Calculated properties

At the LDA level, alpha-V2O5 [Pmmn] (-0.5% biaxial strain in the (001) plane) shows a theoretical minimum vertical band gap of 2.087 eV. As measured, unstrained V2O5 (Pmmn) has a smallest direct gap of 2.3 eV (powder, diffuse reflectance).
At the SCAN+rVV10 level, GaAl2As3 [#44] shows an average volume per atom of 22.7 Å3/atom.